With DFT-PBEsol, we obtain for tetragonal magnesium zinc oxide Mg3ZnO4 in P4/mmm, #123 (ε_biax = -2.4% in the (001) plane) a bulk modulus B0 of 185 GPa.

Calculations on tetragonal scandium nickel silicide ScNi2Si2 in I4/mmm, #139 with DFT-PBEsol yield a bulk modulus B0 of 156 GPa.

Calculations on rock-salt ZnO in Fm-3m (at 12 GPa) with PET-OMAD-S (machine-learned potential) yield a bulk modulus B0 of 240 GPa. As measured, ZnO (Fm-3m) has a bulk modulus of 194 GPa (powder, 300 K, high-pressure X-ray diffraction).

With DFT-PBEsol, we obtain for tiemannite (mercury(II) selenide) (under an applied pressure of 6 GPa) a bulk modulus B0 of 80 GPa. Experimentally, HgSe (F-43m) at ambient pressure has a bulk modulus of 50 GPa.

With DFT-PBEsol, we obtain for tetragonal palladium monoxide a bulk modulus B0 of 184 GPa.

Calculations on cubic scandium gold silicide ScAuSi in F-43m, #216 with DFT-PBEsol yield a bulk modulus B0 of 118 GPa.

Calculations on hexagonal tantalum disilicide with PET-OMAD-S (machine-learned potential) yield a bulk modulus B0 of 179 GPa. Measurements on TaSi2 (P6222) find a bulk modulus of 192.5 GPa (295 K, resonant ultrasound spectroscopy).

With PET-MAD-S 1.6 (machine-learned potential), we obtain for NbMo2Pt in P42/mmc a bulk modulus B0 of 207 GPa.

Calculations on tetragonal titanium tantalum silicide TiTaSi2 in P4/mmm, #123 with MACE-MPA-0 (machine-learned potential) yield a bulk modulus B0 of 127 GPa.

Calculations on Ta2VWC2 in P3m1 with DFT-r2SCAN yield a bulk modulus B0 of 272 GPa.

Calculations on trigonal indium aluminum nitride In2AlN3 in P-3m1, #164 with PET-OMAD-S (machine-learned potential) yield a bulk modulus B0 of 188 GPa.

Calculations on tetragonal AlBP2 in P-4m2, #115 with DFT-PBEsol yield a bulk modulus B0 of 116 GPa.